Computed values

Nb$_4$Gd$_3$O$_3$ in P2$_1$/m, monoclinic / r2SCAN / calculated band-gap energy: 0.00 eV
CaSeO$_4$ in P2/c, monoclinic / r2SCAN / average volume per atom: 11.9 Å³/atom
L12 Fe$_3$Ge / r2SCAN / maximum atomic magnetic moment μ$_{max}$: 2.73 μB / volume magnetization μ$_{0M}$: 1.85 T / magnitude of the spin polarization at the Fermi level: 19 % / E(lowest non-FM order) − E(FM): 157 meV per magnetic atom [measured: ordered moment 2.2 μB (for Fe, by magnetisation measurements), saturation moment per atom 1.65 μB (cubic)]
MnFe3Al in P21/c, (102) surface / r2SCAN / surface formation energy: 2.12 J m-2
Ni$_5$MgSc in P1, triclinic / r2SCAN (remark: the magnetic order is undecided) / maximum atomic magnetic moment μ$_{max}$: 0.40 μB / magnitude of the spin polarization at the Fermi level: 40 % / E(lowest non-FM order) − E(FM): 2 meV per magnetic atom
TaAgSb$_2$Te$_6$ in Cm, monoclinic / r²SCAN+rVV10 / formation energy per atom: -0.14 eV/atom
V$_2$OCl$_4$ in C2/m, monoclinic / r²SCAN+U+rVV10 (remark: the magnetic order is undecided) / maximum atomic magnetic moment μ$_{max}$: 2.13 μB / volume magnetization μ$_{0M}$: 0.33 T / magnitude of the spin polarization at the Fermi level: 100 % / E(lowest non-FM order) − E(FM): 3 meV per magnetic atom
γ-AgI / r²SCAN+rVV10 / density ρ: 5.63 g/cm³ / energy relative to the most stable decomposition products: 22 meV atom⁻¹ / E$_{coh}$ per atom: 2.56 eV/atom [measured: density 5.67 g/cm³ (miersite, calculated from X-ray cell); AgI (phase not stated): cohesive energy 2.3 eV per atom]
Rb3PdO2 in P41212, gap: HSE06, wavelength: 589, thickness: 500 / an independent-particle absorption spectrum (r²SCAN, shifted to HSE06's gap) / calculated energy of the absorption threshold above the fundamental gap: 0.14 eV / 589 nm refractive index: 1.96 / double refraction for 589 nm light: 0.179
ludwigite Ni$_5$SnO$_{10}$B$_2$ / r²SCAN+U / density ρ: 5.63 g/cm³ / energy relative to the most stable decomposition products: -23 meV atom⁻¹
Ga2GeO5 in C2/c / r2SCAN / magnetization M: 0.00 μB/atom
MnTi2GeO6 in P-1 / r²SCAN+U / calculated band-gap energy: 1.89 eV
Hg3Cd4Te6I2 in Cm, (010) surface / r2SCAN / surface formation energy: 0.15 J m-2
Ag$_2$BaSiS$_4$ in I$\bar{4}$2m, tetragonal / G₀W₀@r²SCAN (with r²SCAN's spin-orbit coupling added) / calculated E$_g$^dir (G0W0+SOC): 2.84 eV / calculated energy of the minimum direct gap above E$_g$ in G₀W₀ with SO coupling: 0.67 eV
Al$_3$Ir in P6$_3$/mmc, hexagonal / r2SCAN / magnetization M: 0.00 μB/atom
WAlLa$_2$N$_5$ in P$\bar{1}$, triclinic / r2SCAN / average volume per atom: 15.5 Å³/atom